DFT results

- Sc2GeO5 (C2/c, monoclinic): HSE06 hybrid DFT calculated band gap Eg 6.12 eV
- IrSnSe (P2_1/c, monoclinic): r2SCAN meta-GGA K0 131 GPa
- ordered RuSe0.5S1.5 (R-3, rhombohedral), temperature: 600, bands: hse06, carriers: electrons, doping: 19: phonons at Γ and the response to a field (r²SCAN+rVV10) relative permittivity εr (static, AMSET input) 18.6, effective polar phonon energy 43 meV
- Mg4Nb2O9 (P-3c1): HSE06 hybrid DFT total (electronic + ionic) dielectric constant 13.4 [measured: static permittivity = 11 (ceramic, microwave frequency)]
- Cs2NaBiBr6 (Fm-3m): r²SCAN+rVV10, averaged at 300 K average hole effective mass 2.35 m0
- IrRu3 (P6_3/mmc, hexagonal): r2SCAN meta-GGA mean atomic volume 13.7 Å^3/atom
- BiInTi6 (Pm-3, cubic): r2SCAN meta-GGA largest atomic magnetic moment 0.81 Bohr magnetons, volume magnetization μ0M 0.54 T, abs((N_↑ − N_↓)/(N_↑ + N_↓)) at EF 7 %, magnetic energy difference ΔE = E_other − EFM (lowest-energy other order) 14 meV per magnetic atom
- CdMgGe2P4(100) surface (I-4, tetragonal): r2SCAN meta-GGA γ_surf 0.88 J m-2
- double perovskite RuTbSr2O6: r2SCAN meta-GGA (remark: 4f levels left out) calculated band gap Eg 1.12 eV
- Li4Sn3V5O16 (P1): r2SCAN meta-GGA largest atomic magnetic moment 1.54 Bohr magnetons, volume magnetization μ0M 0.00 T, magnetic energy difference ΔE = E_other − EFM (lowest-energy other order) -2 meV per magnetic atom
- Pd6MnNb (P4/mmm, tetragonal): r2SCAN meta-GGA mean linear thermal expansion coefficient at 300 K within the full quasi-harmonic approximation (r2SCAN) 12.5 ×10⁻⁶ K⁻¹, fraction of the positive contribution to thermal expansion canceled by modes with negative Grüneisen parameters at 300 K (r2SCAN) 0.00 %
- IrSr2BaO5 (Immm, orthorhombic): r2SCAN meta-GGA modulus of rigidity 62 GPa, E 159 GPa
- ZrBa4N4 (P-1, triclinic): HSE06 hybrid DFT E_f -0.83 eV per atom
- ordered GeTe0.5Se0.5 (R3m, rhombohedral), temperature: 900, bands: hse06, carriers: electrons, doping: 19: r²SCAN's bands fitted to HSE06's (with spin-orbit coupling) band gap used in the calculation (HSE06 with spin-orbit coupling) 0.62 eV
- Cd4OS3 (Pmn2_1, orthorhombic): r2SCAN meta-GGA E_f -0.88 eV per atom
- (CH7N4)2(C3H2N8) (P21): r2SCAN meta-GGA mean atomic volume 9.0 Å^3/atom [measured: volume = 8.89 Å³/atom (153 K, diffraction)]
- IrCa4O6 (R-3c, rhombohedral): Meep, on r²SCAN wire-grid polarizer extinction ratio at 365 nm 2.9 dB, wire-grid polarizer transmittance at 365 nm 88 %
- SnBa2S4 (P2_1/c, monoclinic): DD-r²SCANH with spin-orbit coupling calculated band gap Eg 3.67 eV
- AgMgY (P-62m, hexagonal): r2SCAN meta-GGA phonon-limited electrical resistivity at 300 K in the lowest-resistivity direction 22.95 uOhm cm
- AlZn3Ti4 (Pmmm, orthorhombic): G0W0@r²SCAN G0W0 electron lifetime at 2 eV 4.8 fs, electron inelastic mean free path λ at 2 eV in the G0W0 approximation 0.9 nm, electron inelastic mean free path λ at 5 eV in the G0W0 approximation 0.4 nm, inelastic lifetime τ of 2 eV holes in the G0W0 approximation 4.2 fs, G0W0 hole inelastic mean free path at 2 eV 1.5 nm
- In4Sb2S9 (P-3c1): r²SCAN+rVV10 with independent particles and HSE06's gap, at long wavelengths long-wavelength birefringence in the independent-particle approximation 0.004, static refractive index in the independent-particle approximation 3.15
- Ca3Zn3Ga2 (Cmcm), (010) surface: r2SCAN meta-GGA γ_surf 0.63 J m-2
- orthorhombic GaLaO3 (Pnma, orthorhombic): r2SCAN meta-GGA E_f -2.96 eV per atom
- zinc-blende GaAs: r²SCAN, Reuss's bound at 300 K Reuss bulk modulus KR at 300 K (r2SCAN) 70.4 GPa [measured: bulk modulus = 75 GPa (cubic)]
- GaAgGeS4 (I-4, tetragonal): r2SCAN meta-GGA K0 40 GPa
- In3Se2 (R-3m, rhombohedral): r2SCAN meta-GGA K0 38 GPa
- RbAg2AsS4 (I222): HSE06 hybrid DFT mean atomic volume 26.3 Å^3/atom
- Pt3Ba2 (P-3m1, trigonal), spin-orbit: if heavy: the Boltzmann equation for a metal (on r²SCAN's electron-phonon coupling, with PBEsol's spin-orbit correction) phonon-limited electrical resistivity at 300 K 32.54 uOhm cm, phonon-limited resistivity at 300 K along the most conductive direction (r2SCAN, with any spin-orbit correction) 26.17 uOhm cm, resistivity along the most resistive direction divided by that along the least resistive (r²SCAN, any spin-orbit correction included) 2.42, conduction-electron mean free path at 300 K calculated with r2SCAN plus any correction for spin-orbit interaction 10.2 nm, r2SCAN Drude scattering time τ of electrons at 300 K, including any SOC correction 16.2 fs, 300 K resistivity of 8-nm-wide square nanowires from r2SCAN, corrected for spin-orbit interaction where applicable 48.2 uOhm cm
- In2Zn5S8 (I-4m2, tetragonal): r2SCAN meta-GGA largest principal value of the r2SCAN BTE lattice thermal conductivity tensor at 300 K 10.41 W/(m K)
- Cu2BeSnS4 (I-42m): ensemble Monte Carlo (on r²SCAN's valleys corrected by HSE06) electron drift velocity reduction from E_peak to 2E_peak 9 %, peak electron drift velocity 1.15 10⁷ cm/s, field strength at which the electron drift velocity rises to 90% of its maximum 23 kV/cm, electron drift mobility in the field direction from Monte Carlo simulation 850 cm²/Vs, mean electron energy ⟨E⟩ (F = 100 kV/cm) 0.197 eV, average electron transit velocity for the first 50 nm traveled in a 100 kV/cm field 1.26 10⁷ cm/s
- Al3BC3 (P63/mmc): HSE06 hybrid DFT calculated lowest direct bandgap 3.23 eV
- Ti2CaBaO6(110) surface (P4/mmm, tetragonal): r2SCAN meta-GGA VBM depth below vacuum 6.00 eV